Simulation summary

crystal; symmetry; case; functional; remark; result; experiment
CuLu3O6; P-1, no. 2; under uniaxial strain of +3% in the [100] direction; PBEsol; -; "strain-induced change in total energy 5.372 meV/atom; uniaxial stress (tension positive) 4.664 GPa"; -
ZnCuPd; I4mm, no. 107; -; r²SCAN-L; -; E_form -0.27 eV/atom; -
GaAlO3; R-3; -; B1WC; -; computed Eg^dir 5.865 eV; GaAlO3 (alloy, R-3c): band gap 6.45 eV (film, XPS energy-loss onset)
CdCu2SiSeTe3; Cm, no. 8; -3% [100] uniaxial strain, lateral dimensions fixed; HSE06; -; "computed Eg^dir 1.340 eV; strain-induced change in total energy 7.079 meV/atom; uniaxial stress (tension positive) -2.885 GPa"; -
CsBC; P-6m2, no. 187; -; LDA; -; computed bandgap 0.00 eV; -
LaRhGe; P4/nmm; -; PET-OMat-S (machine-learned potential); -; lowest optical-branch frequency at the BZ center (negative for an imaginary mode) 92.02 cm^-1; -
Al2Ga3InP6; C222, no. 21; -; r2SCAN; -; volume 21.2 Å³ per atom; -
MgCsN3O6; R3, no. 146; -; HSE06+BSE; -; "exciton binding energy (lowest direct state) 3.774 eV; lowest bright exciton energy 3.457 eV"; -
VNb3Ta2C3; P3m1, no. 156; -; PBEsol; without LO-TO splitting; highest-frequency Γ mode without LO–TO splitting 658 cm^-1; -
CsPN2; Fd-3m, no. 227; -; LDA; doubtful; directional harmonic mean hole mass ⟨1/mh*⟩⁻¹ 0.695 m0; -
GaIn2TeSe2; P3m1, no. 156; +1.6% [11-20] uniaxial strain, lateral dimensions fixed; HSE06+D3(BJ); -; computed Eg^dir 0.705 eV; -
Hg3BeS4; I-42m, no. 121; (001) plane strained biaxially by +0.5%; PBEsol; -; lowest optical-branch frequency at the BZ center (negative for an imaginary mode) 30.58 cm^-1; -